Simulation summary

Within optB88-vdW, the (110) surface of WMo2 (I4/mmm) (6.7 Å film) (remark: doubtful: it includes the strain energy of another functional's geometry) is found to have a surface energy γ of 3.2 J/m². Within r2SCAN meta-GGA, the (11$\bar{2}$0) face of norsethite BaMgC$_2$O$_6$ (R$\bar{3}$m, no. 166) (5.0 Å thick film) is found to have an ionization potential (IP) of 6.8 eV. TaC (P6$_3$mc, no. 186) was studied in DFT (PBEsol) (remark: doubtful: the average over energy may be far from the value at the Fermi level itself, and can even change the other way), where its DOS within ~0.2 eV of E$_F$ equals 0.364 states/eV per atom. Within HSE06@PBE, the (11-20) surface of CsAsF6 (R-3) (3.7 Å film) is found to have a calculated smallest direct gap of 8.374 eV. Within DFT (PBEsol), the (010) face of Li$_2$GaAlO$_4$ (C2/m, no. 12) (7.1 Å thick film) is found to have an EA of 3.1 eV. A film, in (111) orientation, of Mo (thickness ≈ 13 Å, Au substituted for the outermost Mo) was studied in MS2, where its work function equals 4.7 eV. Within PBE+D3(BJ), As substituting for C in 3C-SiC (F-43m) (1 in 27) (remark: doubtful: it includes the strain energy of another functional's geometry) is found to have an energy of substitution of 3.7 eV. Within DFT (PBE), a (11-20) film of GaP (about 8 Å thick, with Sb for the outermost P) is found to have a mean nearest-neighbour distance of 2.428 Å, a thickness between the outermost atoms of 7.042 Å and a first-neighbor distance from a substitutional site to the film's host atoms of 2.614 Å. Within DFT (PBE), the (11-20) surface of ScAlO3 (R-3) (10.0 Å film) is found to have an EA of 2.7 eV. The (010) face of SnSi$_2$Ge$_3$ (Imm2, no. 44) (12.1 Å film with H-terminated surfaces) was studied in DFT (PBE), where its ionization potential (IP) equals 4.2 eV. A Cd dopant on a Ga site (Cd$_{Ga}$) (site 1 of 3) in In$_2$Ga$_3$AlAs$_6$ (Pm, no. 6) (substituted fraction x = 1/6) was studied in optB86b-vdW (remark: doubtful: it includes the strain energy of another functional's geometry), where its energy of substitution equals 1.1 eV. Mg$_3$S$_2$Se (P31m, no. 157) was studied in PET-MAD-S 1.6 (machine-learned potential), where its volume per atom equals 24 Å3/atom. The (100) face of CrSnO$_4$ (Cmmm, no. 65) (6.5 Å thick film) was studied in PBEsol+U, where its magnetization M equals 0.3 Bohr magnetons per atom. The (11$\bar{2}$0) face of PtSb$_2$ (P$\bar{3}$m1, no. 164) (9.8 Å thick film) was studied in DFT (PBE), where its work function equals 4.5 eV. eta-AuSn$_4$ (Ccce, no. 68) was studied in r2SCAN meta-GGA, where its lattice parameter a equals 6.590 Å, its lattice parameter b equals 11.92 Å, its cell length c equals 6.489 Å, its crystallographic density D$_x$ equals 8.754 g/cm3, its mean nearest-neighbour distance equals 2.894 Å and its minimum nearest-neighbour distance equals 2.894 Å. Experimentally, it has a = 6.516 Å (298 K, Bond X-ray diffractometry, on the paper's own axes). Experimentally, AuSn4 (η, PtSn4 type, Aea2) has a density of 9.2 g/cm³. A neutral missing Ru atom (v$_{Ru}$) in MoRu$_3$ (P6$_3$/mmc, no. 194) (24 atoms per supercell) was studied in DFT-LDA, where its DOS within ~0.4 eV of E$_F$ equals 0.968 states/eV per atom. Within PET-OMAD-S (machine-learned potential), NaLiCl2 (R-3m) is found to have a formation enthalpy of -1.8 eV per atom. Within r2SCAN meta-GGA, SnSiO$_4$ (C222$_1$, no. 20) (remark: doubtful) is found to have a hole eff. mass (directional harmonic avg.) of 3.926 mₑ. Within PET-OMAD-S (machine-learned potential), the (10$\bar{1}$0) face of GaSc$_2$N$_3$ (P$\bar{3}$m1, no. 164) (8.2 Å thick film) is found to have a surface energy γ of 2.8 J/m². The (11$\bar{2}$0) face of CoNiSi$_4$ (R$\bar{3}$m, no. 166) (3.7 Å thick film) was studied in DFT-LDA, where its mean nearest-neighbour distance equals 2.257 Å, its vertical distance between the film's topmost and bottommost nuclei equals 2.017 Å and its minimum nearest-neighbour distance equals 2.240 Å. Within DFT-LDA, a 2D slab of InS (P6$_3$/mmc, no. 194) (3 monolayers) is found to have a calculated smallest direct gap of 1.050 eV. As measured, bulk InS (Pnnm) has a smallest direct gap of 2.45 eV (single crystal, 290 K, electroreflectance). Within DFT (PBE), the (110) face of Fe$_3$CoNi$_2$ (Pmmm, no. 47) (6.2 Å thick film) is found to have a DOS within ~0.2 eV of E$_F$ of 1.061 states/eV per atom, a degree of spin polarisation around E$_F$ of -71.74 % and a highest spin moment of any atom of 2.793 Bohr magnetons. Within DFT-LDA, the (11$\bar{2}$0) face of wurtzite HgSe (4.3 Å thick film) (remark: doubtful: it includes the strain energy of another functional's geometry) is found to have a surface energy γ of 0.2 J/m². Within PBE+D3(BJ), the (11$\bar{2}$0) face of Al$_2$NP (R$\bar{3}$m, no. 166) (4.7 Å thick film) is found to have a work function of 4.7 eV. Within DFT (PBEsol), the (010) face of Si$_3$GeSn$_2$ (Imm2, no. 44) (8.3 Å film with H-terminated surfaces) is found to have a z$_{max}$ − z$_{min}$ of the non-H nuclei in the slab of 6.276 Å and a d$_{min}$ (non-H atoms only) of 2.384 Å. A neutral N self-interstitial (N$_{i}$) in willemite-II Si$_3$N$_4$ (28 atoms per supercell) was studied in DFT (PBE), where its net magnetic moment of the simulation cell (spin only) equals 1 Bohr magnetons and its highest spin moment of any atom equals 0.182 Bohr magnetons. Within LDA (VWN), the (111) face of fluorite-type CoSi$_2$ (18.6 Å thick film) (remark: doubtful: it includes the strain energy of another functional's geometry) is found to have a surface energy γ of 1.8 J/m². Within DFT (PBEsol), a Fe dopant on a Pt site (Fe$_{Pt}$) in α-Pt$_2$Si (substituted fraction x = 1/16) is found to have a lattice parameter a of 3.994 Å, a cell length c of 5.647 Å, an average distance from the dopant site to its 10 nearest neighbors of 2.627 Å and a volumetric strain based on volume per atom of -1.869 %. Within DFT (PBEsol), a neutral Pb-on-Si antisite (Pb$_{Si}$) in Ru$_4$Pb$_3$Si (R3, no. 146) (32 atoms per supercell) is found to have an average outward displacement of the defect's nearest neighbors of 0.346 Å and a maximum displacement of a host atom from its unrelaxed position of 0.411 Å. Within SevenNet-l3i5+D3(BJ) (machine-learned potential), a neutral S vacancy in MoSSe (P-6m2) (24-atom cell, from the pure elements) is found to have an E$_f$ of 3.2 eV. The (11$\bar{2}$0) face of CdNiSe$_2$ (R3m, no. 160) (8.2 Å thick film) was studied in DFT (PBE), where its work function equals 5.0 eV. A 2D slab of Sn$_2$SSe (Amm2, no. 38) (1L) was studied in r2SCAN+rVV10, where its hole eff. mass (directional harmonic avg.) equals 0.151 mₑ.